formula & symmetry & case & method & remark & result & lab value \\
\hline
BaCu6P2 & P4/mmm & - & r2SCAN+rVV10 & - & volume 15.8 Å³/atom & - \\
ErNb3C4 & R-3m & - & r²SCAN & - & shear modulus 188 GPa; Young's modulus 455 GPa & - \\
tetragonal BaCuFTe & P4/nmm & - & r²SCAN & - & volume 23.0 Å³/atom & - \\
CuS2 & Pa-3 & - & PBEsol with the coupling to phonons & - & Sommerfeld coefficient γ 5.24 mJ/(mol K²) & - \\
PbGaO(BO3) & Pnma & - & r2SCAN+rVV10 & - & volume 12.0 Å³/atom & volume 12.14 Å³/atom (299 K, diffraction) \\
O$_3$Rh$_2$(II) & - & - & r²SCAN & - & density 8.31 g/cm³; energy above competing phases -33 meV/atom; cohesive energy 4.77 eV/atom & density 8.28 g/cm³ (high-pressure orthorhombic, directly measured density) \\
trigonal C$_4$LiNaSi$_2$ & P3m1 & - & r2SCAN+rVV10 & - & net moment 0.00 μB/atom & - \\
BaSrZnWO6 & F-43m & - & the Bethe-Salpeter equation (on r2SCAN's bands) & - & total oscillator strength of the first bright exciton 2.09 per nm³; height of the lowest singlet exciton above the lowest triplet 351.6 meV; binding energy of the lowest singlet exciton by the Bethe-Salpeter equation 1.087 eV; height of the first bright exciton above the lowest singlet 318 meV & - \\
tetragonal PPt$_3$Sr & P4/nmm & - & r2SCAN+rVV10 & - & density 12.85 g/cm³; energy above competing phases -33 meV/atom; cohesive energy 5.69 eV/atom; states at Fermi level 0.44 per eV per atom & - \\
monoclinic K$_2$(HTeO$_3$)$_2$·H$_2$O & P2$_1$ & - & r2SCAN, at 0 K, by one route & - & spontaneous polarisation 57.2 μC/cm² & - \\
monoclinic Br$_4$CaPbSb$_2$ & P2$_1$/m & - & r2SCAN+rVV10, averaged at 300 K & - & mean hole mass 4.45 mₑ & - \\
Tl$_2$PdLi & Fm-3m & - & r²SCAN & - & net moment 0.00 μB/atom & - \\
tetragonal GeO$_6$Si$_2$ & P4$_2$/mnm & - & r²SCAN & - & density 5.01 g/cm³; energy above competing phases 112 meV/atom; cohesive energy 5.87 eV/atom & - \\
tetragonal Lu$_2$Sb$_2$Zr & P4/nmm & - & r2SCAN+rVV10 & - & volume 25.7 Å³/atom & - \\
tetragonal AlC$_2$KN$_4$ & I4$_1$/acd & - & r²SCAN & with a line 94% as strong at 201 cm⁻¹ & strongest Raman line between 120 and 400 cm⁻¹ 177 cm⁻¹ & - \\
monoclinic BeNbO$_4$Rb & P2$_1$ & - & r²SCAN & - & energy of formation -2.74 eV/atom & - \\
cubic F$_6$InRbSn$_2$ & Fm$\bar{3}$m & - & r2SCAN+rVV10 & - & volume 20.0 Å³/atom & - \\
monoclinic Cl$_6$HfZr$_2$ & Cm & - & r2SCAN+rVV10 & - & volume 21.2 Å³/atom & - \\
cubic Ag$_3$NbS$_4$ & P$\bar{4}$3m & - & r²SCAN & - & computed band gap 1.87 eV & - \\
KP & P212121 & - & r2SCAN+rVV10 & - & net moment 0.00 μB/atom & - \\
tetragonal CdHg$_4$Se$_5$ & I$\bar{4}$m2 & - & r2SCAN+rVV10 & - & width of the hyperbolic range of photon energy 0.00 eV; chroma C* 5; lightness L* 64; redness a* -5; yellowness b* 1; share of sunlight that a flat surface absorbs 71 % & - \\
NaCaCu2Sb2 & P-3m1 & - & r²SCAN & - & density 4.98 g/cm³; energy above competing phases 38 meV/atom; cohesive energy 3.18 eV/atom; states at Fermi level 0.28 per eV per atom & - \\
tetragonal P$_2$Th & I4mm & temperature: 300 & Boltzmann equation in PET-MAD, on a structure that the potential relaxed and DFT didn't & - & mean lattice thermal conductivity at 300 K by the Boltzmann equation in a learned potential 7.91 W/(m K); lattice thermal conductivity in its best direction at 300 K by the Boltzmann equation in a learned potential 9.15 W/(m K); lattice thermal conductivity in its worst direction at 300 K by the Boltzmann equation in a learned potential 5.43 W/(m K); ratio of the best direction's lattice thermal conductivity to the worst's at 300 K by the Boltzmann equation in a learned potential 1.69; mean lattice thermal conductivity with one isotope of each element at 300 K by the Boltzmann equation in a learned potential 7.91 W/(m K); mean width of the phonons, as a share of their frequency, at 300 K by the Boltzmann equation in a learned potential 1.3 % & - \\
W2O3N2 & Pmmn & - & r²SCAN & - & density 7.87 g/cm³; cohesive energy 6.26 eV/atom & - \\
monoclinic Bi$_3$BrI & C2/m & - & r2SCAN+rVV10 & - & density-of-states mass of the electrons 0.41 mₑ; electron mass in the lightest direction 0.13 mₑ; electron mass in the heaviest direction 0.47 mₑ; electrons' distance to the next band at their edge 0.42 eV; density-of-states mass of the holes 1.46 mₑ; hole mass in the lightest direction 0.82 mₑ & - \\
rhombohedral H$_3$NO$_4$ & R3 & - & r2SCAN+D4 & - & net moment 0.00 μB/atom & - \\
hexagonal INa & P6$_3$/mmc & - & a fit to the RPA's screening (on r2SCAN's bands) & - & inverse range of the screening 1.07 Å⁻¹ & - \\
Th3PbSb2 & P-3m1 & - & PBEsol with the coupling to phonons & - & Sommerfeld coefficient γ 11.89 mJ/(mol K²) & - \\
monoclinic AlAsCa$_2$O$_6$ & P2$_1$/c & - & r²SCAN & - & density 4.59 g/cm³; energy above competing phases 74 meV/atom; cohesive energy 5.48 eV/atom & - \\
L12 Pt3Sn & Pm-3m & - & r²SCAN & - & net moment 0.00 μB/atom & - \\
orthorhombic Rb$_2$Se$_2$Te & Cmc2$_1$ & - & r2SCAN+rVV10 & - & density 4.40 g/cm³; energy above competing phases -57 meV/atom; cohesive energy 2.91 eV/atom & - \\
tetragonal AsHgPd$_5$ & P4/mmm & - & r²SCAN & - & density 11.75 g/cm³; energy above competing phases -36 meV/atom; cohesive energy 3.74 eV/atom; states at Fermi level 0.35 per eV per atom & - \\